DFT results

NbO (Pm-3m), -1.5% uniaxial strain along [111] by PBEsol+DMFT => calculated band gap 0.00 eV [lab value: unstrained NbO (Pm-3m): band gap 0 eV (a metal, no gap)]
CH₅NS₂ (Pc, #7), at 4 GPa by MS0 => calculated band gap 1.70 eV